{"formula": "Ge₄La₂MnNi₃", "sg": "No. 115", "xc": "r2SCAN", "elastic Debye temperature [K]": 344.1}
{"formula": "As₂TaW", "sg": "No. 44", "xc": "PBEsol", "elastic Debye temperature [K]": 393.5}
{"formula": "H₅InRb₂", "sg": "No. 123", "xc": "LDA", "elastic Debye temperature [K]": 248.1}
{"formula": "Cd₂MgS₄Zn", "sg": "No. 111", "xc": "GAM", "elastic Debye temperature [K]": 278.4}
{"formula": "WCuAl", "sg": "Imma", "xc": "HSE06", "elastic Debye temperature [K]": 474.0}
{"formula": "MnRhNiIn", "sg": "Pmmm", "xc": "PBEsol", "elastic Debye temperature [K]": 368.1}
{"formula": "CdOZr₃", "sg": "No. 63", "case": "on the lattice of MgZr3O", "xc": "PBEsol", "elastic Debye temperature [K]": 354.8}
{"formula": "CuCd2AlTe4", "sg": "I-42m", "xc": "PBEsol", "elastic Debye temperature [K]": 193.4}
{"formula": "PtSiTi", "sg": "No. 189", "xc": "r2SCAN", "elastic Debye temperature [K]": 425.6}
{"formula": "La₂ScTe", "sg": "No. 166", "xc": "r2SCAN", "elastic Debye temperature [K]": 195.3}
{"formula": "C", "sg": "No. 96", "xc": "r2SCAN", "elastic Debye temperature [K]": 2185, "measured": "C (diamond, Fd-3m): Debye temperature 2200 K (approximate value)"}
{"formula": "RuGa2", "sg": "P4/mmm", "xc": "PET-MAD-S 1.6 (machine-learned potential)", "elastic Debye temperature [K]": 391.8, "measured": "RuGa2 (orthorhombic TiSi2 type, Fddd): Debye temperature 450 K (ceramic, from elastic constants, ultrasonic pulse echo)"}